First-principles data

With r2SCAN0, we obtain for D024 ZrPd3 (P63/mmc) a formation energy of -1.00 eV/atom. When it is measured, the formation enthalpy is -337.6 kJ/mol (powder, direct synthesis calorimetry).

Calculations on L12 CrPt3 (Pm-3m) with vdW-DF-cx yield a Cr spin moment of 2.68 μB and a Pt spin moment of 0.04 μB. Experimentally, it has an ordered moment of 2.88 μB (for Cr, polarized neutron diffraction) and an ordered moment of 0.27 μB (Cu3Au type, for Pt, ordered state).

With HSE06, corrected for spin-orbit coupling, we obtain for CsTmCdTe3 (Cmcm) a formation energy of -1.24 eV/atom.

With AM05, we obtain for K2SiO3 (P2_1/c) (remark: it relaxed far from the starting structure) a volume of 17.4 Å³/atom. Experiment gives it a volume of 16.80 Å³/atom (diffraction).

Calculations on CdI2-type HfTe2 with r2SCAN yield an E_coh of 4.63 eV/atom.

Calculations on A15 Nb3Pb (single point on the r2SCAN geometry) with RPA yield a formation energy of 0.00 eV/atom. Measurements on it find a formation enthalpy of -41.6 kJ/mol, or -0.1078 eV/atom (high-temperature direct synthesis calorimetry).

With HSE06+D3, we obtain for CsGdHgSe3 (cesium gadolinium mercury selenide) (Cmcm) a volume of 29.9 Å³/atom. Experiment gives it a volume of 30.58 Å³/atom (153 K, diffraction).

With r2SCAN, we obtain for CsCl-type NH4Cl (P-43m) an E_coh of 3.24 eV/atom. When NH4Cl (solid, Pm-3m) is measured, the cohesive energy is 1780 kJ/mol (standard enthalpy of atomisation).